K4Ge(P2S6)2 (C2/c, no. 15) was studied in LAK, where its lattice constant a equals 12.272 Å, its lattice constant b equals 7.853 Å, its lattice constant c equals 23.319 Å and its cell angle β equals 100.07 degrees.
Experiment gives MgSiP2 (I-42d) a = 5.72, c = 10.11 Å. Within revPBE, chalcopyrite MgSiP2 (I-42d) is found to have a lattice constant a of 5.782 Å and a lattice constant c of 10.313 Å.
As measured, YIr2 (Fd-3m) has a = 7.524 Å (C15 Cu2Mg type). C15 YIr2 was studied in optB86b-vdW, where its lattice constant a equals 7.537 Å.
Experiment gives La3CuO2S3 (Pnma) a = 14.032, b = 3.934, c = 12.521 Å (diffraction, on the paper's own axes). Within r2SCAN+rVV10, La3CuO2S3 (Pnma, no. 62) is found to have a lattice constant a of 14.017 Å, a lattice constant b of 3.923 Å and a lattice constant c of 12.487 Å.
When TaMn2 (P63/mmc) is measured, a = 4.86, c = 7.94 Å (MgZn2 type (C14)). TaMn2 Laves phase was studied in DFT-LDA, where its lattice constant a equals 4.706 Å and its lattice constant c equals 7.731 Å.
LaAl (Cmcm, no. 63) was studied in HSEsol, where its lattice constant a equals 9.374 Å, its lattice constant b equals 7.734 Å and its lattice constant c equals 5.713 Å.
In experiments on LaAl2 (Fd-3m), a = 8.153 Å. cubic Laves phase lanthanum dialuminide (Fd-3m, no. 227) was studied in r2SCANh, where its lattice constant a equals 8.126 Å.
Experimentally, NdAlGe (I41md) has a = 4.231, c = 14.636 Å (tetragonal LaPtSi type, 173 K, single crystal x-ray diffraction). Within r2SCAN0, NdAlGe (I41md) is found to have a lattice constant a of 4.255 Å and a lattice constant c of 14.597 Å.
In the lab, CsPbCl3 (Pm-3m) shows a = 5.599 Å (cubic perovskite, above 47 C). Within HSE, alpha-cesium lead chloride is found to have a lattice constant a of 5.706 Å.
In experiments on K2Si4O9 (P63/m), a = 6.612, c = 9.51 Å (high-pressure phase K2SiSi3O9). K2Si4O9 (P63/m) was studied in MS2, where its lattice constant a equals 6.610 Å and its lattice constant c equals 9.531 Å.
Measurements on PbVO2(SeO3)F (Pbca) find a = 8.147, b = 13.026, c = 9.812 Å (293 K, diffraction, on the paper's own axes). PbVO2(SeO3)F (Pbca, no. 61) was studied in r2SCAN+D4, where its lattice constant a equals 8.134 Å, its lattice constant b equals 12.936 Å and its lattice constant c equals 9.824 Å.
In experiments on Zn2In2S5 (R3m), a = 3.85, c = 46.27 Å (IIIa, 300 K). Within PBE+D3, Zn2In2S5 (R3m, no. 160) is found to have a lattice constant a of 3.871 Å and a lattice constant c of 45.413 Å.
Measurements on TiPd (Pmma) find a = 4.56 Å (powder, X-ray diffraction, on the paper's own axes). B19 TiPd (Pmma, no. 51) was studied in BLYP, where its lattice constant a equals 4.662 Å, its lattice constant b equals 2.834 Å and its lattice constant c equals 4.972 Å.
In experiments on ScIr (Pm-3m), a = 3.205 Å (CsCl type). Within r2SCAN0, CsCl-type ScIr is found to have a lattice constant a of 3.198 Å.
In experiments on ReB2 (P63/mmc), a = 2.9, c = 7.476 Å (powder X-ray diffraction). Within r2SCANh, hexagonal ReB2 (P63/mmc) is found to have a lattice constant a of 2.894 Å and a lattice constant c of 7.452 Å.
As measured, FeSi (P213) has a = 4.486 Å (B20 cubic chiral, single crystal, 300 K, single-crystal X-ray diffraction). Within r2SCANh, naquite (iron monosilicide) is found to have a lattice constant a of 4.464 Å.
Experimentally, LiEuPSe4 (Ama2) has a = 10.559, b = 10.415, c = 6.492 Å (crystal structure refinement, on the paper's own axes). Within BLYP, LiEuPSe4 (Ama2) (remark: it relaxed far from the starting structure) is found to have a lattice constant a of 9.208 Å, a lattice constant b of 10.438 Å and a lattice constant c of 9.187 Å.
When BaWO4 (I41/a) is measured, a = 5.612, c = 12.706 Å (scheelite). Within PBE0, tetragonal barium tungstate is found to have a lattice constant a of 5.654 Å and a lattice constant c of 12.707 Å.
delta-yttrium sulfide was studied in HSE06+D3, where its lattice constant a equals 10.065 Å, its lattice constant b equals 3.966 Å, its lattice constant c equals 17.326 Å and its cell angle β equals 98.68 degrees.
osmium digermanide (C2/m, no. 12) was studied in BEEF-vdW, where its lattice constant a equals 9.130 Å, its lattice constant b equals 3.137 Å, its lattice constant c equals 7.786 Å and its cell angle β equals 119.18 degrees.
Measurements on Ag2Nb(S2)(P2S6) (Pnma) find a = 12.219, b = 26.372, c = 6.752 Å (diffraction, on the paper's own axes). Within revPBE+D3, Ag2Nb(S2)(P2S6) (Pnma, no. 62) is found to have a lattice constant a of 11.853 Å, a lattice constant b of 26.408 Å and a lattice constant c of 6.571 Å.
Measurements on TiC (Fm-3m) find a = 4.33 Å (fcc). B1 titanium carbide was studied in BLYP, where its lattice constant a equals 4.380 Å.
La4Cu6MnS10 (P-1, no. 2) was studied in LAK, where its lattice constant a equals 6.781 Å, its lattice constant b equals 7.399 Å, its lattice constant c equals 8.978 Å, its cell angle α equals 83.56 degrees, its cell angle β equals 74.46 degrees and its cell angle γ equals 89.76 degrees.
Experimentally, ScF3 (Pm-3m) has a = 4.016 Å (single crystal, 300 K, synchrotron X-ray diffraction). cubic scandium fluoride was studied in r2SCAN+D3, where its lattice constant a equals 4.024 Å.
Experiment gives Sn2S3 (Pnma) a = 8.878, b = 3.751, c = 14.02 Å (diffraction, on the paper's own axes). Within BLYP, ottemannite tin sesquisulfide (remark: it relaxed far from the starting structure) is found to have a lattice constant a of 9.874 Å, a lattice constant b of 3.875 Å and a lattice constant c of 20.623 Å.
As measured, InF3 (R-3c) has a = 5.419, c = 14.43 Å (VF3 type). indium fluoride (R-3c, no. 167) was studied in r2SCAN+rVV10, where its lattice constant a equals 5.126 Å and its lattice constant c equals 14.723 Å.
In the lab, TiNiSb (F-43m) shows a = 5.872 Å (diffraction). TiNiSb (F-43m, no. 216) was studied in HSEsol, where its lattice constant a equals 5.862 Å.
When MoPt (Pmma) is measured, a = 4.475, b = 2.729, c = 4.914 Å (on the paper's own axes). Within rev-vdW-DF2, MoPt (Pmma, no. 51) is found to have a lattice constant a of 4.483 Å, a lattice constant b of 2.738 Å and a lattice constant c of 4.945 Å.
Experiment gives LiBr (Fm-3m) a = 5.501 Å (300 K). Within vdW-DF2, rock-salt lithium bromide is found to have a lattice constant a of 5.601 Å.
Within revPBE, KEuGeS4 (P2_1, no. 4) is found to have a lattice constant a of 6.837 Å, a lattice constant b of 6.898 Å, a lattice constant c of 9.018 Å and a cell angle β of 106.49 degrees.
Experimentally, MgBr2 (P-3m1) has a = 3.822, c = 6.269 Å (hexagonal). Within GGA-PBEsol, magnesium bromide (P-3m1, no. 164) is found to have a lattice constant a of 3.819 Å and a lattice constant c of 6.601 Å.
Measurements on Ba5In4Te4S7 (Imm2) find a = 4.376, b = 39.11, c = 7.345 Å (293 K, diffraction, on the paper's own axes). Ba5In4Te4S7 (Imm2) was studied in GGA-PBEsol, where its lattice constant a equals 4.356 Å, its lattice constant b equals 38.696 Å and its lattice constant c equals 7.300 Å.